Simulation summary

SnCSi6 [P-42m], uniaxial ε_[001] = +2.25%, ε_⊥ = 0 by B3LYP (remark: doubtful: the k-points may have missed a band edge, or a crossing of bands) → calculated E_gap 0.7 eV
Mg2CdHgTe4 [Cm], (010) biaxial strain, ε = +2% by PBE → a-axis length 15.73 Å, unit-cell parameter b 4.586 Å, cell parameter along the c axis 8.181 Å, mass per unit volume 4.986 g cm⁻³, mean NN distance 2.850 Å, smallest first-neighbour distance of mercury 2.888 Å
HfTiWN3 [P3m1] by PET-OMAD-S (machine-learned potential) → atomic volume 10 Å^3/atom
ordered Si0.5Sn0.5 [P63/mmc] by LDA → density of states within about 0.2 eV of the Fermi energy 0.522 states/eV per atom, average v_F 10.53 10⁵ m/s, ΔE (vs. Pmm2 phase) 271.0 meV/atom
Ta7Fe6 [R-3m], non-spin-polarized by PBE → density of states within about 0.4 eV of the Fermi energy 1.406 states/eV per atom, energy relative to the ferromagnetically initialized state 78.45 meV per Fe atom
HgZnSTe [P3m1] by PBEsol (remark: without LO-TO splitting) → ω_max(Γ) 259 cm^-1
Sn3Si2 [R3m] by PBEsol → ΔH_f 0.1 eV per atom
Zn2NF [R3m] by PBEsol (remark: doubtful) → ΔH_f -0.7 eV per atom
ordered ZrS1.75Se0.25 [R3m] by PBEsol (remark: doubtful: it includes the strain energy of another functional's geometry) → ΔH_f -1.6 eV per atom
rutile-type WO2 by PBEsol → atomic volume 11 Å^3/atom; vs experiment: WO2 (P21/c): volume 11.09 Å³/atom (diffraction)
Na4Ni3ZnF12 [Im-3m] by PBE+U → a-axis length 8.003 Å
cubic perovskite CsCdF3 [Pm-3m], -1% [110] uniaxial strain by PBEsol → mass per unit volume 5.635 g cm⁻³, mean NN distance 2.412 Å, smallest first-neighbour distance of cesium 3.130 Å, longest Cs–X distance (X = first-shell neighbor) 3.177 Å, average transverse strain 0.339 %; vs experiment: unstrained CsCdF3 (perovskite (cubic), Pm-3m): density 5.639 g/cm³ (298 K, X-ray)